Task: estimate the HSE result for PbHg4Se5 (#44).
Answer: unit cell dimension a 4.408 Å, cell parameter along the b axis 22.79 Å, unit-cell edge length c 6.246 Å, density ρ 7.434 g/cc, mean nearest-neighbour distance 2.697 Å and shortest interatomic distance d_min 2.665 Å

Task: estimate the r²SCAN result for Mg2Sc2Ir4B (#139).
Answer: unit cell dimension a 6.014 Å, unit-cell edge length c 7.543 Å, density ρ 11.18 g/cc, mean nearest-neighbour distance 2.276 Å and shortest interatomic distance d_min 2.056 Å

Task: estimate the r²SCAN result for Al substituting for Zn in SrZn2P2 (P-3m1) (1 in 12).
Answer: unit cell dimension a 4.094 Å, unit-cell edge length c 7.084 Å, ⟨d⟩ from the doped site to its 4 NNs 2.410 Å and ΔV/V (per-atom volumes) 0.258 %

Task: estimate the r²SCAN result for substitutional iron on the platinum site (site 2 of 2) in D022 VPt3 (#139) (1/24 substitution).
Answer: unit cell dimension a 3.846 Å, unit-cell edge length c 7.929 Å, ⟨d⟩ from the doped site to its 12 NNs 2.729 Å and ΔV/V (per-atom volumes) -0.408 %

Q: What does r²SCAN give for substitutional gallium on the vanadium site in Sr3V2O8 (#166) (1/4 substitution)?
A: The unit cell dimension a is 5.564 Å, the unit-cell edge length c is 20.48 Å, the ⟨d⟩ from the doped site to its 4 NNs is 1.827 Å and the ΔV/V (per-atom volumes) is 0.144 %.

Task: estimate the GGA-PBEsol result for Au substituting for Sn in SnGaF5 (C2/c) (1 in 4).
Answer: unit cell dimension a 9.072 Å, cell parameter along the b axis 6.735 Å, unit-cell edge length c 7.642 Å, ⟨d⟩ from the doped site to its 4 NNs 2.232 Å and ΔV/V (per-atom volumes) 0.471 %

Q: What does r²SCAN give for substitutional antimony on the cadmium site in K2BaCd2Te4 (#2) (1/6 substitution)?
A: The unit cell dimension a is 4.816 Å, the cell parameter along the b axis is 8.710 Å, the unit-cell edge length c is 9.307 Å, the ⟨d⟩ from the doped site to its 4 NNs is 3.149 Å and the ΔV/V (per-atom volumes) is 0.390 %.

Q: What does r²SCAN give for substitutional nickel on the rhodium site (next to 4 Rh, 8 Ti and 2 V) in Ti6VRh5 (#12) (1/15 substitution)?
A: The unit cell dimension a is 4.316 Å, the cell parameter along the b axis is 12.93 Å, the unit-cell edge length c is 6.256 Å, the ⟨d⟩ from the doped site to its 14 NNs is 2.817 Å and the ΔV/V (per-atom volumes) is -0.496 %.

Task: estimate the GGA-PBEsol result for substitutional aluminum on the sulfur site in orthorhombic InS (1/16 substitution).
Answer: unit cell dimension a 3.926 Å, cell parameter along the b axis 11.44 Å, unit-cell edge length c 3.927 Å, ⟨d⟩ from the doped site to its 3 NNs 2.705 Å and ΔV/V (per-atom volumes) -4.433 %

Task: estimate the r²SCAN result for Ag2AlGaTe4 (#82).
Answer: unit cell dimension a 6.369 Å and unit-cell edge length c 12.10 Å

Task: estimate the r²SCAN result for Cd5ZnTe6 (#146).
Answer: unit cell dimension a 7.927 Å and unit-cell edge length c 22.53 Å

Q: What does r²SCAN give for substitutional magnesium on the vanadium site in NbVO5 (#62) (1/4 substitution)?
A: The unit cell dimension a is 12.11 Å, the cell parameter along the b axis is 5.582 Å, the unit-cell edge length c is 7.094 Å, the ⟨d⟩ from the doped site to its 4 NNs is 1.932 Å and the ΔV/V (per-atom volumes) is 3.827 %.

Q: What does HSE give for TlAsP2Se6 (#4)?
A: The unit cell dimension a is 6.852 Å, the cell parameter along the b axis is 8.269 Å, the unit-cell edge length c is 10.35 Å, the density ρ is 4.626 g/cc, the mean nearest-neighbour distance is 2.311 Å and the angle between the a and c axes of the conventional cell is 93.29 deg.

Q: What does r²SCAN give for substitutional iodine on the tellurium site (site 1 of 3) in Pt3PdTe8 (#12) (1/24 substitution)?
A: The unit cell dimension a is 10.95 Å, the cell parameter along the b axis is 8.110 Å, the unit-cell edge length c is 8.895 Å, the ⟨d⟩ from the doped site to its 3 NNs is 2.878 Å and the ΔV/V (per-atom volumes) is 1.103 %.

Task: estimate the r²SCAN result for substitutional vanadium on the titanium site (site 2 of 2) in Ti3SnC (#12) (1/18 substitution).
Answer: unit cell dimension a 8.376 Å, cell parameter along the b axis 8.283 Å, unit-cell edge length c 4.335 Å, ⟨d⟩ from the doped site to its 2 NNs 2.049 Å and ΔV/V (per-atom volumes) -0.688 %

Q: What does r²SCAN give for HfPdIn (#189)?
A: The unit cell dimension a is 7.503 Å, the unit-cell edge length c is 3.517 Å, the density ρ is 11.62 g/cc, the mean nearest-neighbour distance is 2.773 Å and the shortest interatomic distance d_min is 2.685 Å.

Task: estimate the r²SCAN result for Hg substituting for In in Nb3In (P4/mmm) (1 in 8).
Answer: unit cell dimension a 3.431 Å, unit-cell edge length c 6.393 Å, ⟨d⟩ from the doped site to its 14 NNs 3.134 Å and ΔV/V (per-atom volumes) -0.209 %

Experiment gives Cu2HgSiTe4 (I-42m) a = 6.092, c = 11.831 Å (stannite, 300 K) and a density of 6.551 g/cm³ (stannite, 300 K, X-ray).
Task: estimate the HSE result for stannite-type Cu2HgSiTe4.
Answer: unit cell dimension a 6.151 Å, unit-cell edge length c 11.92 Å, density ρ 6.378 g/cc, mean nearest-neighbour distance 2.591 Å and average bond length from Te to its 4 closest atoms 2.642 Å

Q: What does r²SCAN give for Mo2Rh3Co3 (P-6m2)?
A: The unit cell dimension a is 5.316 Å and the unit-cell edge length c is 4.246 Å.

Task: estimate the r²SCAN result for a 2D sheet of HfMoSn2Se8.
Answer: unit cell dimension a 7.405 Å, cell parameter along the b axis 13.39 Å and vertical height h between the lowest and highest atoms 3.209 Å

Q: What does GGA-PBEsol give for Mg2RuCoSb2 (#15)?
A: The unit cell dimension a is 8.470 Å, the cell parameter along the b axis is 12.37 Å and the unit-cell edge length c is 5.937 Å.

Q: What does HSE give for Si substituting for Ge in Ag2CdGeS4 (Pmn21) (1 in 4)?
A: The unit cell dimension a is 7.798 Å, the cell parameter along the b axis is 7.123 Å, the unit-cell edge length c is 6.649 Å, the ⟨d⟩ from the doped site to its 4 NNs is 2.139 Å and the ΔV/V (per-atom volumes) is -0.841 %.

Task: estimate the r²SCAN result for RuPtGa2 (P4/mmm).
Answer: unit cell dimension a 4.198 Å and unit-cell edge length c 3.184 Å

Q: What does GGA-PBEsol give for Na2CoF2Cl2 (#12)?
A: The unit cell dimension a is 11.77 Å, the cell parameter along the b axis is 3.590 Å and the unit-cell edge length c is 6.364 Å.

Task: estimate the r²SCAN result for substitutional phosphorus on the selenium site in Zn7S4Se3 (#146) (1/6 substitution).
Answer: unit cell dimension a 10.24 Å, unit-cell edge length c 9.543 Å, ⟨d⟩ from the doped site to its 4 NNs 2.306 Å and ΔV/V (per-atom volumes) -0.956 %

Task: estimate the GGA-PBEsol result for Ti2PtNiCu2Al2 (#115).
Answer: unit cell dimension a 4.201 Å and unit-cell edge length c 6.092 Å

Task: estimate the r²SCAN result for Ge substituting for As (next to 4 Al) in GaAl2As3 (P63mc) (1 in 24).
Answer: unit cell dimension a 3.999 Å, unit-cell edge length c 19.84 Å, ⟨d⟩ from the doped site to its 4 NNs 2.460 Å and ΔV/V (per-atom volumes) 0.196 %

Task: estimate the r²SCAN result for substitutional antimony on the chromium site in Ta2Cr (#139) (1/9 substitution).
Answer: unit cell dimension a 3.152 Å, unit-cell edge length c 9.803 Å, ⟨d⟩ from the doped site to its 8 NNs 2.783 Å and ΔV/V (per-atom volumes) 2.593 %

Q: What does r²SCAN give for substitutional rhenium on the tungsten site (next to 3 Mo, 2 Nb and 3 W) in Nb2W5Mo5 (#12) (dopant: Re, 20%)?
A: The unit cell dimension a is 9.527 Å, the cell parameter along the b axis is 4.487 Å, the unit-cell edge length c is 9.515 Å, the ⟨d⟩ from the doped site to its 8 NNs is 2.739 Å and the ΔV/V (per-atom volumes) is -0.599 %.

Task: estimate the HSE result for BeCd4S5 (I-4).
Answer: unit cell dimension a 8.935 Å, unit-cell edge length c 5.692 Å, density ρ 4.524 g/cc, mean nearest-neighbour distance 2.333 Å and average bond length from Cd to its 4 closest atoms 2.546 Å

Task: estimate the r²SCAN result for substitutional gallium on the molybdenum site in rhombohedral MoB2 (1/8 substitution).
Answer: unit cell dimension a 3.007 Å, unit-cell edge length c 21.05 Å, ⟨d⟩ from the doped site to its 10 NNs 2.413 Å and ΔV/V (per-atom volumes) 0.427 %

In experiments on HfSe3 (P21/m), a = 5.379 Å (295 K, powder X-ray diffraction, on the paper's own axes).
Task: estimate the r²SCAN+D3(BJ) result for HfSe3 (#11).
Answer: unit cell dimension a 5.397 Å, cell parameter along the b axis 3.723 Å and unit-cell edge length c 9.456 Å